C$_2$N$_4$O$_4$S$_3$ in C2/c, monoclinic by rVV10 → cell volume per atom 15 A^3/atom [observed: volume = 15.61 Å³/atom (293 K, diffraction)]
NiCo$_2$MoSi$_5$ in Cm, monoclinic by DFT (r2SCAN) → cell volume per atom 13 A^3/atom
TaFe6Ga in P4/mmm, -3% uniaxial strain along [001] by DFT (PBEsol) → cell volume per atom 12 A^3/atom
CuCo5 in Cmmm, +0.75% biaxial strain in the (100) plane by DFT (r2SCAN) → cell volume per atom 11 A^3/atom
SrB2PbO6 in R-3, +3% biaxial strain in the (0001) plane by MACE-MPA-0 (machine-learned potential) → cell volume per atom 14 A^3/atom
L10 GaNi$_2$Fe in I4/mmm, tetragonal by PET-OMat-S (machine-learned potential) → cell volume per atom 12 A^3/atom
SbBSe in R-3m, +4.5% biaxial strain in the (0001) plane by r2SCAN+rVV10 → cell volume per atom 20 A^3/atom
Ni$_3$Pd$_3$Co$_2$ in Pm, monoclinic by hybrid DFT (HSE06) → cell volume per atom 13 A^3/atom
AuSbS in C2/m by PET-OMAD-S (machine-learned potential) → cell volume per atom 23 A^3/atom
Co2CuAl4 in I4/mmm by hybrid DFT (HSE06) → cell volume per atom 13 A^3/atom
Cu$_8$Hg in I4/mmm, tetragonal by GFN1-xTB (tight binding) → cell volume per atom 15 A^3/atom
IrNiSi in P4/nmm by PET-OMat-S (machine-learned potential) → cell volume per atom 13 A^3/atom
AgCu6In in P-6m2 by PET-OMat-S (machine-learned potential) → cell volume per atom 14 A^3/atom
Mg$_2$GeO$_4$ in I-42d, tetragonal, +1.5% biaxial strain in the (001) plane by DFT (PBEsol) → cell volume per atom 12 A^3/atom [observed: unstrained Mg2GeO4 (Fd-3m): volume = 10.01 Å³/atom (diffraction)]
phenanthrene (C$_{14}$H$_{10}$), at 3 GPa by rVV10 (remark: doubtful: the cell isn't fully relaxed) → cell volume per atom 8 A^3/atom [observed: C14H10 (P21) at ambient pressure: volume = 10.09 Å³/atom (diffraction)]
Al$_3$Ni$_2$Co$_3$Ti$_2$ in P4mm, tetragonal, at 2 GPa by PET-OMat-S (machine-learned potential) → cell volume per atom 12 A^3/atom
PdSr$_2$RaO$_5$ in Immm, orthorhombic by PET-MAD-S 1.6 (machine-learned potential) → cell volume per atom 16 A^3/atom
In$_7$N$_3$Sb$_2$As$_2$ in P1, triclinic, at 2 GPa by DFT (r2SCAN) → cell volume per atom 23 A^3/atom
MnBa$_2$P$_2$O$_8$ in C2/m, monoclinic, -0.8% biaxial strain in the (001) plane by hybrid DFT (HSE06) → cell volume per atom 16 A^3/atom [observed: unstrained MnBa2P2O8 (P21/c): volume = 14.89 Å³/atom (diffraction)]
SnWSr$_4$O$_8$ in P4/mmm, tetragonal, +1.5% uniaxial strain along [100] by DFT (r2SCAN) → cell volume per atom 15 A^3/atom
CoRu$_2$Mo in Pmm2, orthorhombic by r2SCAN+rVV10 → cell volume per atom 13 A^3/atom
AuCuCs$_2$Cl$_2$Br$_4$ in I4/mmm, tetragonal, -1% uniaxial strain along [100] by DFT (r2SCAN) → cell volume per atom 31 A^3/atom
Mg$_2$Sn$_2$PbTe$_5$ in I4mm, tetragonal by DFT (r2SCAN) → cell volume per atom 31 A^3/atom
ZrKCs$_2$OF$_5$ in I4mm, tetragonal by DFT (LDA) → cell volume per atom 18 A^3/atom